First-principles data

crystal; space group; case; functional; remark; result; observed
WCo intermetallic; Pmma, no. 51; -0.75% biaxial strain in the (001) plane; HSE; -; calculated band gap 0.0 eV; -
lithium oxide (Li₃O); P3̄1m, no. 162; -; r²SCAN; -; "density 1.037 g/cm³; mean distance to the nearest neighbour 1.873 Å; lattice constant a 5.142 Å; lattice constant c 5.147 Å; mean distance from the Li site to its 2 nearest neighbours 1.873 Å"; -
Ca2MgCrO6; I4/m; -; GGA-PBEsol; -; lowest optical phonon at the zone centre (negative if imaginary) -83.95 cm⁻¹; -
ScCd2; P6/mmm; -; HSE; -; volume 22 Å³ per atom; -
ordered RbNa₀.₅Li₀.₅Te; P4̄m2, no. 115; -; GGA-PBEsol; -; "lowest optical phonon at the zone centre (negative if imaginary) 49.95 cm⁻¹; mean electronic relative permittivity 4.433; mean lattice thermal conductivity at 300 K 0.981 W/(m K); lattice thermal conductivity across the c axis at 300 K 1.080 W/(m K); lattice thermal conductivity along the c axis at 300 K 0.781 W/(m K); mean lattice thermal conductivity at 300 K with a single isotope of each element 0.988 W/(m K)"; -
ordered In₀.₅Al₀.₅N; P3m1, no. 156; -0.75% uniaxial strain along [0001]; GGA-PBEsol; -; "energy relative to the unstrained cell 0.622 meV/atom; uniaxial stress, positive in tension -1.886 GPa"; -
ordered SrMgPdSn₀.₅Ge₁.₅; C2, no. 5; -; r²SCAN; -; formation energy -0.6 eV per atom; -
scandium gallium arsenide (Sc₄GaAs₅); Imm2, no. 44; -; r²SCAN; -; calculated band gap 1.5 eV; -
MgCuPtAl; F-43m; -; PET-OMat-S (machine-learned potential); without LO-TO splitting; highest zone-center phonon 306 cm⁻¹; -
BeO (beryllium oxide); Pm3̄n, no. 223; -; GGA-PBEsol; -; bulk modulus 173 GPa; BeO (P63mc): bulk modulus 220.1 GPa (adiabatic)
beryllium lead tin telluride (BePb₃Sn₂Te₆); C2/m, no. 12; -; HSE; -; "calculated smallest direct gap 0.555 eV; hole mass (harmonic mean over directions) 0.223 m_e"; -
Ga₃P₂Sb; I4̄m2, no. 119; at 3 GPa; DD-PBE0; -; calculated band gap 1.0 eV; Ga3P2Sb (alloy, F-43m): band gap 1.65 eV (film)
ordered HgS₀.₂₅Te₀.₇₅; Cm, no. 8; -; Stillinger-Weber (force field); -; "shear modulus (Hill average) 15.58 GPa; Young's modulus (Hill average) 42.07 GPa; Poisson's ratio (Hill average) 0.350; longitudinal speed of sound in a polycrystal 2.895 km/s; transverse speed of sound in a polycrystal 1.389 km/s; elastic Debye temperature 147.6 K"; -
Nb₂V₃Al intermetallic; R3̄m, no. 166; -2.4% biaxial strain in the (11-20) plane; GGA-PBEsol; -; lowest optical phonon at the zone centre (negative if imaginary) 142.1 cm⁻¹; -
Pt₂CaBP; I4mm, no. 107; -; GGA-PBEsol; doubtful: the cell is unstable against strain in DFT; "elastic constant C11 -88.67 GPa; elastic constant C12 475.0 GPa; elastic constant C13 118.2 GPa; elastic constant C33 278.1 GPa; elastic constant C44 73.50 GPa"; -
ZnAu₂SiTe₄; I4̄, no. 82; -; HSE; -; calculated band gap 0.6 eV; -
Sc3MoRu2; P4/mmm; -; r²SCAN; -; volume 17 Å³ per atom; -
MgScNS; P4/mmm; -; DFT-LDA; -; formation energy -1.6 eV per atom; -
GaBaPO; P3m1, no. 156; -; r²SCAN; -; "lowest optical phonon at the zone centre (negative if imaginary) 87.67 cm⁻¹; mean lattice thermal conductivity at 300 K 5.458 W/(m K); lattice thermal conductivity across the c axis at 300 K 5.975 W/(m K); lattice thermal conductivity along the c axis at 300 K 4.425 W/(m K); mean lattice thermal conductivity at 300 K with a single isotope of each element 5.492 W/(m K)"; -
V₂Al intermetallic; Cmcm, no. 63; at 9 GPa; HSE; -; volume 13 Å³ per atom; -
calcium zirconium antimonide (CaZrSb); P4/nmm, no. 129; -; rMS-RPBEl; -; calculated band gap 0.0 eV; -
CuTiF₆ (copper(II) hexafluorotitanate); Fm3̄m, no. 225; -; MS2; -; magnetic moment 0.1 μB per atom; -
Ba₂H₂Br₃Cl; Pm, no. 6; -; N12; -; static dielectric constant 10; -
RbKMg2Sb2; P4mm; -; HLE17; -; calculated smallest direct gap 1.728 eV; -
ordered CdS₀.₅Se₀.₅; P4̄m2, no. 115; -; PET-MAD-S 1.6 (machine-learned potential); -; formation energy -0.8 eV per atom; -
Sn₂HfSSe₅; P3m1, no. 156; -; HSE; -; calculated smallest direct gap 1.722 eV; -
cesium titanium selenide (Cs₂TiSe₃); Cmcm, no. 63; -1% biaxial strain in the (010) plane; PET-MAD-S 1.6 (machine-learned potential); -; lowest optical phonon at the zone centre (negative if imaginary) 17.93 cm⁻¹; -
MnFe₃ intermetallic; P6₃/mmc, no. 194; -; PBEsol+DMFT; -; "largest lasting moment of a d shell in the paramagnet 3.272 μB; largest instantaneous moment of a d shell 3.519 μB"; -
ordered Cd₀.₇₅Hg₀.₂₅Te; P4̄3m, no. 215; -; HSE; -; calculated smallest direct gap 1.053 eV; Cd0.75Hg0.25Te (alloy, F-43m): optical gap 1.03 eV (film, electrodeposited, annealed at 300 C, optical absorption)
In₅NAs₃Sb; R3m, no. 160; at 0.5 GPa; HSE; -; volume 27 Å³ per atom; -
Au2In; I4/mmm; -; r²SCAN; -; bulk modulus 100 GPa; -
B1 magnesium oxide; -; +2.25% uniaxial strain along [111], other dimensions held; rigid-ion Morse (force field); -; "energy relative to the unstrained cell 4.550 meV/atom; uniaxial stress, positive in tension 6.731 GPa"; -